Computed values

Within SCAN, delafossite TaAgN2 (space group R-3m) (under biaxial strain of -0.5% in the (11-20) plane) is found to have a calculated band gap of 1.1 eV. hafnium orthosilicate (space group P-6m2) (under biaxial strain of +2% in the (10-10) plane) was studied in WC, where its energy relative to the unstrained cell equals 6.424 meV/atom and its mean in-plane stress, positive in tension equals 2.310 GPa. Within GFN1-xTB (tight binding), Al4SbPAs2 (space group Pm) is found to have a lowest optical phonon at the zone centre (negative if imaginary) of -35.62 cm⁻¹. AlCuPt (space group F-43m) was studied in DFT (PBEsol), where its lattice constant a equals 5.684 Å, its density equals 10.33 g/cm³ and its mean distance to the nearest neighbour equals 2.461 Å. Within DFT (PBEsol), NiFeB (space group Ima2) (pressurized to 16 GPa) is found to have a longest distance from B to its first shell of neighbours of 2.108 Å and a change in volume of -5.312 %. Within PET-MAD-S 1.6 (machine-learned potential), ScSbGe2Te2 (space group P4mm) (+1% biaxial strain in the (001) plane, other dimensions held) is found to have an energy relative to the unstrained cell of 1.875 meV/atom and a mean in-plane stress, positive in tension of 1.217 GPa. Sn8CdMgSe10 (space group P3m1) was studied in DFT (PBEsol), where its volume equals 31 Å³/atom. zinc germanium nitride (space group P-6m2) was studied in DFT-LDA (remark: doubtful: it relaxed to a cell whose proportions differ from the given one's by over 8%), where its volume equals 12 Å³/atom. In the lab, ZnGeN2 (Pna21) shows a volume of 11.40 Å³/atom (diffraction). Within DFT (PBEsol), ZnGaCu (space group Pmmm) is found to have a density of states within about 0.2 eV of the Fermi level of 0.288 states/eV per atom and a mean Fermi velocity of 10.75 10⁵ m/s. Within DFT (PBEsol), AlB2-type ZrB2 (space group P6/mmm) is found to have a volume of 10 Å³/atom. Experiment gives it a volume of 10.18 Å³/atom (diffraction). cubic Y2O3 (space group Ia-3) (-3% biaxial strain in the (001) plane, other dimensions held) was studied in DFT (PBEsol), where its energy relative to the unstrained cell equals 29.86 meV/atom and its mean in-plane stress, positive in tension equals -11.35 GPa. PbTiSr2O6 (space group P4/mmm) (same cell size and shape as Ba2TiPbO6) was studied in DFT (PBE), where its mean distance to the nearest neighbour equals 2.190 Å and its mean distance from the Sr site to its 12 nearest neighbours equals 2.962 Å.